Calculated properties

formula; symmetry; case; functional; remark; result; measured
ordered HfGe0.5Si0.5O4; C2; lanthanum at the hafnium position (site 2 of 2), 1 in every 4 substituted; r2SCAN; -; "cell parameter a 6.890 Å; b-axis lattice constant 10.96 Å; length of lattice vector c 4.869 Å; mean distance between the dopant and its 8 nearest neighbours 2.422 Å; per-atom volume change ΔV/V_0 7.575 %"; -
cubic SrF2; Fm-3m; (111) surface, 10.0 Å film; PBEsol; -; "⟨d_NN⟩ 2.482 Å; slab thickness d between the centres of the outermost atoms 8.272 Å; shortest interatomic distance d_min 2.479 Å"; -
L12 Ag3In; -; -; PBEsol; -; cell parameter a 4.136 Å; a = 4.144 Å (diffraction)
MgBr2; -; isolated sheet; HSE06@PBE; -; calculated E_gap 4.8 eV; -
InAlPAs; R3m; (11-20) surface, 8.2 Å film; PBEsol+D3; -; electron affinity 3.9 eV; -
Nb3Cr3Ga2; R32; -; SCAN; doubtful; mean density of states in a window of roughly ±0.4 eV centred on E_F 0.950 states/eV per atom; -
HfNbS4; P-3m1; vanadium at the niobium position, 1 in every 4 substituted; r2SCAN+rVV10; doubtful; substitution energy E_sub 0.2 eV; -
ordered Mg0.5Zn0.5GeO3; R3; neutral zinc self-interstitial, 40 atoms per supercell, pure elements as reference; PBEsol; -; E_f 4.5 eV; -
Si2CGe; Pmn21; (100) surface, 9.9 Å film; PBE+D3; -; electron affinity 4.5 eV; -
sellaite (MgF2); -; (100) surface plane, 11.6 Å thin film; LDA; doubtful: it includes the strain energy of another functional's geometry; surface energy per unit area 1.0 J m-2; -
Pd2AuInSn; P3m1; iron at the palladium position (next to 3 Au, 2 In, 3 Pd and 3 Sn), 1 in every 12 substituted; r2SCAN; -; "mean density of states in a window of roughly ±0.4 eV centred on E_F 0.420 states/eV per atom; near-E_F spin polarization -9.07 %; maximum local spin moment 2.632 μB"; -
ordered CdTe0.375S0.125Se0.5; R3m; -; PBEsol; doubtful: the gap is so narrow that the bands may be inverted; m_h* (harmonic average over directions) 0.110 m_0; -
ordered CdSe0.25S0.75; P-43m; -; PBEsol; -; "m_h* (harmonic average over directions) 0.225 m_0; isotropic shear modulus μ (Hill approximation) 16.84 GPa; Young's modulus E in the Hill approximation 46.13 GPa; ΔE_mix vs. F-43m CdSe and F-43m CdS 4.478 meV/atom; VRH Poisson's ratio 0.369; polycrystalline longitudinal sound velocity 4.010 km s⁻¹"; -
ordered SnSi1.5Ge1.5C (11-20) surface; R3m; 7.5 Å thin film; PET-MAD-S 1.6 (machine-learned potential); -; surface energy per unit area 0.7 J m-2; -
Ga5AlP3As3; Pm; -; PBEsol; -; average distance between P and its 4 nearest neighbours 2.376 Å; -
ZrO2; Ccce; fluorine at the oxygen position, -3.6% biaxial strain in the (110) plane, 1/16 doping; PBE; -; substitution energy E_sub 1.6 eV; -